Calculated properties

Q: What does DFT-PBE give for YScN2 (P4/mmm)?
A: The lattice parameter a is 3.349 Å, the c-axis length is 4.722 Å, the crystallographic density Dx is 5.076 g/cc, the mean NN distance is 2.361 Å and the mean Sc–neighbor distance (6 nearest neighbors) is 2.366 Å.

Q: What does PBE+D3(BJ) give for Ta replacing Nb (site 1 of 2) in Nb2WMoS8 (P3m1) (25% Ta substitution)?
A: The lattice parameter a is 3.225 Å, the mean distance between the dopant and its 6 nearest neighbours is 2.451 Å and the relative change in volume per atom is 0.099 %.

Task: estimate the DFT-r2SCAN result for Ge5Si (Imm2).
Answer: lattice parameter a 3.984 Å, unit cell dimension b 11.95 Å, c-axis length 5.628 Å, crystallographic density Dx 4.850 g/cc, mean NN distance 2.420 Å and d_min (non-H atoms only) 2.401 Å

Task: estimate the DFT-PBE result for Au replacing Ni (site 5 of 5) in Pt3Ni5Si8 (Pm) (1 out of 10).
Answer: lattice parameter a 5.392 Å, unit cell dimension b 3.492 Å, c-axis length 11.70 Å, mean distance between the dopant and its 10 nearest neighbours 2.682 Å and relative change in volume per atom 2.319 %

Q: What does DFT-r2SCAN give for CoNiSi4 (P4/mmm)?
A: The lattice parameter a is 3.771 Å and the c-axis length is 5.330 Å.

Task: estimate the DFT-r2SCAN result for Al replacing Si in cubic SrSi2 (1 out of 16).
Answer: lattice parameter a 6.564 Å, mean distance between the dopant and its 3 nearest neighbours 2.458 Å and relative change in volume per atom 0.930 %

Q: What does DFT-PBE give for delafossite CuInO2 (at a (0001) biaxial strain of -2%)?
A: The lattice parameter a is 3.281 Å and the c-axis length is 17.77 Å.
Experimentally, unstrained CuInO2 (delafossite, R-3m) has a = 3.292, c = 17.388 Å.

Q: What does DFT-PBEsol give for a (110) slab of RuZr (approximately 11 Å thick)?
A: The lattice parameter a is 3.229 Å, the unit cell dimension b is 4.567 Å, the mean NN distance is 2.734 Å and the height difference Δz between the highest and lowest atoms is 9.206 Å.

Task: estimate the DFT-PBEsol result for K2TeO3 (P-3).
Answer: lattice parameter a 6.283 Å, c-axis length 6.976 Å, crystallographic density Dx 3.534 g/cc, mean NN distance 2.164 Å and mean K–neighbor distance (6 nearest neighbors) 2.811 Å
When it is measured, a = 6.279, c = 7.069 Å (diffraction).

Q: What does DFT-PBEsol give for NbW (Cmme)?
A: The lattice parameter a is 3.191 Å, the unit cell dimension b is 4.538 Å, the c-axis length is 9.102 Å, the crystallographic density Dx is 13.95 g/cc, the mean NN distance is 2.734 Å and the minimum distance between any two atoms is 2.695 Å.

Task: estimate the DFT-PBEsol result for Mn replacing Ti (next to 4 Mo and 6 Si) in NbMoTi2Si4 (Pmm2) (1 out of 8).
Answer: lattice parameter a 3.210 Å, unit cell dimension b 7.789 Å, c-axis length 4.651 Å, mean distance between the dopant and its 10 nearest neighbours 2.614 Å and relative change in volume per atom -0.655 %

Task: estimate the PBE+D3(BJ) result for In2TeSe (R3m) (ε_biaxial = -4.5%, strain plane (0001) in the ordered-cell basis).
Answer: lattice parameter a 3.995 Å and c-axis length 26.23 Å

Q: What does DFT-PBE give for Mg3ZnO4 (Cmmm)?
A: The lattice parameter a is 6.035 Å, the unit cell dimension b is 8.539 Å and the c-axis length is 3.023 Å.

Task: estimate the DFT-r2SCAN result for N replacing O (6-fold site) in tetragonal Sr2NiWO6 (16.7% N substitution).
Answer: lattice parameter a 5.571 Å, c-axis length 7.672 Å, mean distance between the dopant and its 2 nearest neighbours 1.847 Å and relative change in volume per atom -3.035 %

Task: estimate the r2SCAN+D3(BJ) result for Fe substituting for W in WMoS2Se2 (P-3m1) (1 in 6).
Answer: lattice parameter a 3.239 Å, c-axis length 25.26 Å, mean distance between the dopant and its 6 nearest neighbours 2.456 Å and relative change in volume per atom -0.247 %

Task: estimate the DFT-PBEsol result for MgTa2O6 (Pmn21).
Answer: lattice parameter a 7.497 Å, unit cell dimension b 5.491 Å and c-axis length 5.151 Å

Task: estimate the DFT-PBE result for N replacing C (site 1 of 6) in SnSi5C6 (P3m1) (1 out of 18).
Answer: lattice parameter a 3.170 Å, c-axis length 15.66 Å, mean distance between the dopant and its 4 nearest neighbours 1.951 Å and relative change in volume per atom -0.567 %

Q: What does DFT-r2SCAN give for TiNb2N3 (Cmcm)?
A: The lattice parameter a is 2.963 Å, the unit cell dimension b is 15.37 Å and the c-axis length is 5.422 Å.

Task: estimate the DFT-r2SCAN result for La replacing Th in FeB-type ThSi (1 out of 16).
Answer: lattice parameter a 8.013 Å, unit cell dimension b 4.118 Å, c-axis length 5.931 Å, mean distance between the dopant and its 7 nearest neighbours 3.153 Å and relative change in volume per atom 0.291 %

Q: What does DFT-PBEsol give for Lu2MnS4 (Fd-3m)?
A: The lattice parameter a is 10.75 Å.
In the lab, it shows a = 10.921 Å (diffraction).

Task: estimate the PBE+D3(BJ) result for GaTe (R3m).
Answer: lattice parameter a 4.083 Å, c-axis length 24.78 Å, crystallographic density Dx 5.495 g/cc, mean NN distance 2.561 Å and average layer-to-layer distance 8.259 Å
In experiments on GaTe (monoclinic, C2/m), the density is 5.44 g/cm³.

Task: estimate the DFT-PBEsol result for Pb replacing Al in AlGaO3 (P-1) (1 out of 6).
Answer: lattice parameter a 3.060 Å, unit cell dimension b 5.838 Å, c-axis length 6.317 Å, mean distance between the dopant and its 4 nearest neighbours 2.142 Å and relative change in volume per atom 5.415 %

Task: estimate the DFT-PBEsol result for Ge replacing Sb in Au5Sb (R32) (1 out of 4).
Answer: lattice parameter a 5.122 Å, c-axis length 14.13 Å, mean distance between the dopant and its 12 nearest neighbours 2.897 Å and relative change in volume per atom -1.579 %

Q: What does DFT-PBEsol give for Mn replacing Ir in IrGa3 (P42/mnm) (12.5% Mn substitution)?
A: The lattice parameter a is 6.468 Å, the c-axis length is 6.640 Å, the mean distance between the dopant and its 8 nearest neighbours is 2.418 Å and the relative change in volume per atom is -0.755 %.